Simulation summary

Crystal	Space group	System	measured	Theory	Remark	Electron affinity χ [eV]
(0001) alpha-quartz silica surface	-	5.5 Å thin film	SiO2 (phase not stated): electron affinity 0.9 eV	HSE06@PBE	-	4.21
TiSn3S7Se	-	neutral Sn vacancy (next to 5 S and 1 Se) in a sheet, 36-atom cell	-	r2SCAN	doubtful	5.60
(11-20) Al2CaPbSi surface	P3m1	6.5 Å thin film	-	PBE	-	3.88
zinc selenide (ZnSe)	-	(110) surface plane, 6.1 Å thin film	electron affinity 4.12 eV ((110) face, photoemission ionisation energy minus band gap)	AM05	-	3.58
In2O2ClBr	Pmm2	sheet, 2 layers	-	LDA	doubtful	5.29
Pb5SnSe6	C2/m	(010) surface, 12.9 Å film	-	PBE+rVV10L	-	3.80
Ga6S2SeTe3	-	point defect Te_S^0 in a sheet, 36-atom supercell	-	rev-vdW-DF2	doubtful	4.34
In2SSe	P-3m1	freestanding sheet, 2 ML	-	PBE0	-	4.20
Sn3GeS4	-	sheet	-	PBE	doubtful	3.26
(010) Mg2S3Sn surface	Immm	13.7 Å thin film	-	PBE	-	3.40
(010) As2GaIn2P surface	Cm	4.2 Å thin film	-	WC	-	3.50
MgO	Fm-3m	(110) surface, 10.5 Å film	MgO (rocksalt, Fm-3m): electron affinity 0.85 eV (300 K)	HSE03	-	2.42
ZrO2	-	(100) film, about 9 Å thick, with Sn for the outermost Zr	-	PBE	-	5.11
galena (PbS)	Fm-3m	(001) surface, 5.9 Å film	PbS (Fm-3m): electron affinity 4.6 eV (300 K)	LAK	-	2.42
hafnium diselenide (HfSe2)	-	freestanding sheet	-	PBEsol	-	5.04
BiGeSbSe4	-	freestanding sheet	-	r2SCAN+rVV10	doubtful	4.76